DFT results

Crystal & Space group & System & Theory & Result & measured \\
\hline
MgSiO3 post-perovskite & Cmcm & - & PET-OMat-S (machine-learned potential) & volume 8.4 Å³/atom & MgSiO3 (Pbca): volume = 10.43 Å³/atom (diffraction) \\
BaSc2Al2O7 & P63/m & at a pressure of 4.5 GPa & r2SCAN & hole conductivity effective mass (directional harmonic mean) 2.271 mₑ; G_Hill 72.25 GPa; Young's modulus (Voigt–Reuss–Hill average) 188.6 GPa; C11 257.4 GPa; C12 126.7 GPa & - \\
CdI2-type iron(II) bromide & - & spin-parallel state & rVV10 & DOS within ~0.4 eV of EF 0.848 states/eV per atom; spin polarisation near the Fermi level -98.83 %; maximum spin magnetic moment on a single atom 3.467 Bohr magnetons & FeBr2 (CdI2-type, P-3m1): ordered moment = 4.4 μB (for Fe) \\
Nb2Co3Al3 & P4mm & - & GAM & volume 13.7 Å³/atom & - \\
Tl2CaMn2Te4 & C2/m & - & HSE06 & calculated min. direct gap 2.427 eV; maximum spin magnetic moment on a single atom 4.404 Bohr magnetons & - \\
Ba4Zn3Al & Pmm2 & - & r2SCAN & volume 35.3 Å³/atom & - \\
Sr2Zn3Ge5 & P-4m2 & - & r2SCAN & formation energy -0.26 eV per atom & - \\
TaRh2Al5 & I4/mmm & - & PET-OMat-S (machine-learned potential) & formation energy -0.64 eV per atom & - \\
K2CaPbI6 & Fm-3m & - & DD-r²SCANH & calculated min. direct gap 4.880 eV & - \\
Sr3Ag2Zn2Sb4 & P-3m1 & - & r2SCAN & formation energy -0.74 eV per atom & - \\
TmMn2Ge2 & I4/mmm & - & rMS-RPBEl & magnetization M 1.18 μ_B/atom & - \\
MgPb3S2SeTe & I4mm & - & HSE06 & calculated min. direct gap 1.295 eV; median optical transition energy 3.625 eV & - \\